DFT results

| compound | space group | case | method | remark | result | lab value |
|---|---|---|---|---|---|---|
| MnCoSn2 | P2/m | - | LDA | - | D(E) averaged from about 0.4 eV below to about 0.4 eV above EF 0.816 states/eV per atom; spin polarization near EF -35.02 %; max. atomic spin moment ms 2.486 μ_B | - |
| cubic Sr2Ta2O7 | Fd-3m, No. 227 | - | PBE | - | hole effective mass mh* harmonically averaged over directions 1.373 m0; Voigt–Reuss–Hill shear modulus 96.50 GPa; modulus of elasticity (Hill average) 239.3 GPa; elastic stiffness constant C11 258.4 GPa; elastic stiffness constant C12 100.6 GPa | - |
| monoclinic ordered PbS0.5Se0.25Te0.25 | Pm, No. 6 | - | MS2 | doubtful: it includes the strain energy of another functional's geometry | formation energy -0.45 eV atom⁻¹ | - |
| WSeTe | - | 2D sheet, uniaxial Δa/a0 = +1.5%, with a the shortest lattice vector | PBE | - | electron work function 4.60 eV | - |
| monoclinic ordered Ba0.5Ca0.5Mg2Sb2 | P2/m, No. 10 | - | PBEsol | - | crystallographic density Dx 4.255 g/cm3; mean NN distance 2.944 Å; unit cell dimension a 7.783 Å; lattice parameter b 4.702 Å; c lattice constant 8.123 Å; conventional unit cell angle β 90.28 deg | - |
| tetragonal HfNbN2 | P4/mmm, No. 123 | uniaxial [100] strain of +2%, laterally clamped | PET-OMat-S (machine-learned potential) | - | total energy per atom referenced to zero strain 5.679 meV per atom; σ_uniaxial (tensile > 0) 7.837 GPa | - |
| Sn2PI | Pmc21 | -2.25% biaxial strain in the (100) plane, other dimensions held | r²SCAN+rVV10 | - | calculated bandgap 0.00 eV | - |
| trigonal Co2AsBr | P3m1, No. 156 | under 4 GPa pressure | LDA | - | DOS at EF 0.606 states/eV per atom; mean carrier speed at the Fermi energy 2.346 10⁵ m/s; spin polarization near EF -22.03 %; max. atomic spin moment ms 1.448 μ_B | - |
| Ga2Al3N5 | I-4m2 | at 6 GPa | PBE | - | V/N 10.8 Å³ per atom | - |
| monoclinic ZrPtS4 | P2/m, No. 10 | uniaxial strain ∥ [010]: -3% | PBE+D3(BJ) | doubtful | electron effective mass m* 0.42 m0 | - |
| cubic LiBr | Fm-3m, No. 225 | with the lattice vectors of LiCl | GW (G0W0 from PBE) | - | calculated direct gap Eg,dir 8.298 eV | unstrained LiBr (rock salt, Fm-3m): band gap 7.6 eV (mostly low-temperature values) |
| InB5N4P2 | Amm2 | - | GFN1-xTB (tight binding) | without LO-TO splitting | highest optical phonon frequency at Γ 1440 cm-1 | - |
| CsCl-type CuZr | - | uniaxial strain ∥ [110]: +1% | LAK | - | D(E) averaged from about 0.2 eV below to about 0.2 eV above EF 1.460 states/eV per atom; mean carrier speed at the Fermi energy 2.734 10⁵ m/s | - |
| tetragonal ordered AlP0.25Sb0.75 | P-4m2, No. 115 | +1.5% shear, axes [001] and [110] | GW (G0W0 from PBE) | - | calculated bandgap 1.35 eV | - |
| rhombohedral Cs2MoCl3Br3 | R3m, No. 160 | - | PET-OMat-S (machine-learned potential) | - | incompressibility 9 GPa | - |
| rhombohedral YAl2GaO6 | R3, No. 146 | - | SevenNet-l3i5 (machine-learned potential) | - | lowest ω_opt(Γ) (< 0 if imaginary) 167.8 cm-1 | - |
| trigonal SnSi5C6 | P3m1, No. 156 | - | MACE-MPA-0 (machine-learned potential) | - | Voigt–Reuss–Hill shear modulus 129.6 GPa; modulus of elasticity (Hill average) 318.0 GPa; elastic stiffness constant C11 387.8 GPa; elastic stiffness constant C12 116.7 GPa; elastic stiffness constant C13 75.85 GPa; elastic stiffness constant C33 434.0 GPa | - |
| monoclinic ordered Cd0.25Zn0.75O | Cm, No. 8 | uniaxial strain ∥ [100]: -1% | PBE | - | electron effective mass m* 0.08 m0 | - |
| corundum V2O3 | R-3c, No. 167 | - | r2SCAN | doubtful: the cells may be in different spin or electronic states, so their differences needn't come from the stated change | magnetization M 0.52 Bohr magnetons per atom | - |
| trigonal Sn2CGe | P3m1, No. 156 | - | MACE-MPA-0 (machine-learned potential) | - | formation energy 0.56 eV atom⁻¹ | - |
| rhombohedral Ni3In2PBr | R3m, No. 160 | - | WC | - | D(E) averaged from about 0.2 eV below to about 0.2 eV above EF 0.466 states/eV per atom | - |
| cubic MnCo2Ge | Fm-3m, No. 225 | with the lattice vectors of MnCo2Si | WC | - | D(E) averaged from about 0.2 eV below to about 0.2 eV above EF 0.300 states/eV per atom; mean carrier speed at the Fermi energy 5.284 10⁵ m/s; spin polarization near EF 95.90 %; max. atomic spin moment ms 2.872 μ_B | unstrained MnCo2Ge (L21, Fm-3m): ordered moment 3.6 μB (for Mn) |
| tetragonal KBiRu2O6 | P4/mmm, No. 123 | - | WC | - | D(E) averaged from about 0.2 eV below to about 0.2 eV above EF 0.519 states/eV per atom | - |
| hexagonal Ba2CuS3 | P-6, No. 174 | with the lattice vectors of Ba2CuSe3 | PBE | - | mean NN distance 2.594 Å; mean radius of the first coordination shell around the sulfur site 2.287 Å | - |
| orthorhombic Si2GeO6 | C222, No. 21 | ε_biax = +1.6% in the (001) plane | SCAN | - | calculated bandgap 5.17 eV | - |
| hexagonal NbP | P63/mmc, No. 194 | from an initial WZ structure | AM05 | - | incompressibility 147 GPa | NbP (I41md): bulk modulus 207 GPa (synchrotron XRD in a diamond anvil cell) |
| alpha-AlH3 | - | under 4.5 GPa pressure | PET-MAD-S 1.6+D3(BJ) (machine-learned potential) | - | V/N 7.3 Å³ per atom | AlH3 (Pnnm) at ambient pressure: volume 9.52 Å³/atom (293 K, diffraction) |
| orthorhombic ordered W0.5Mo0.5 | Cmmm, No. 65 | +2.4% biaxial strain in (100), no Poisson relaxation | PBEsol | - | mean NN distance 2.766 Å; smallest first-neighbour distance of molybdenum 2.766 Å; distance from Mo to its farthest first-shell neighbor 2.767 Å | - |
| trigonal Hg3Mg3SeTe5 | P3m1, No. 156 | - | r2SCAN | - | electron effective mass m* 0.07 m0 | - |
| rhombohedral BiFeO3 | R3c, No. 161 | ε_biax = -1.5% in the (0001) plane | PBEsol | not the ground state | magnetization M 0.62 Bohr magnetons per atom | BiFeO3 (perovskite): saturation moment per atom 0.01 μB (in a saturating field, 5 K, weak ferromagnetism of canted antiferromagnet, epitaxial film, SQUID magnetometry) |
| hexagonal TiO2 | P6222, No. 180 | - | r2SCAN | - | V/N 19.7 Å³ per atom | TiO2 (P42/mnm): volume 10.40 Å³/atom (diffraction) |
| hexagonal ordered VS1.5Se0.5 | P-6m2, No. 187 | ε_biax = +3% in the (0001) plane | LDA | - | calculated bandgap 0.00 eV | - |